DFT results

GGA-PBEsol predicts that HfSi3C4 (Amm2) has a hole eff. mass (directional harmonic avg.) of 1.422 mₑ, a G_VRH of 88.88 GPa, a Young's modulus (Voigt–Reuss–Hill average) of 230.8 GPa, a Voigt-Reuss-Hill Poisson ratio ν_VRH of 0.298 and a vL (polycrystal) of 7.485 km s⁻¹. GGA-PBEsol predicts that Zn2PCl2 (C2/m) has a hole eff. mass (directional harmonic avg.) of 0.648 mₑ, a G_VRH of 17.88 GPa, a Young's modulus (Voigt–Reuss–Hill average) of 47.64 GPa, a Voigt-Reuss-Hill Poisson ratio ν_VRH of 0.332 and a vL (polycrystal) of 4.329 km s⁻¹. GGA-PBEsol gives Sc3GaInN5 (Imm2) a hole eff. mass (directional harmonic avg.) of 0.510 mₑ and a highest Γ-point phonon frequency of the simulation cell of 638.0 1/cm. r²SCAN predicts that Li2SiN2 (I4/mmm) (on the lattice of Li2CN2) has a hole eff. mass (directional harmonic avg.) of 1.367 mₑ. TASK gives GaPbO3 (P-31m) a hole eff. mass (directional harmonic avg.) of 0.386 mₑ. r²SCAN gives RbIF2 (P63/mmc) a hole eff. mass (directional harmonic avg.) of 1.594 mₑ. HSE predicts that BiCrO3 (bismuth chromite) (R-3c) (remark: not the ground state) has a hole eff. mass (directional harmonic avg.) of 1.502 mₑ and a maximum local spin moment of 2.429 μB. In the lab, BiCrO3 (monoclinic distorted perovskite, C2/c) shows an ordered moment of 2.55 μB (powder, for Cr, neutron diffraction). r²SCAN predicts that In4GaAlN6 (P3m1) has a hole eff. mass (directional harmonic avg.) of 0.236 mₑ.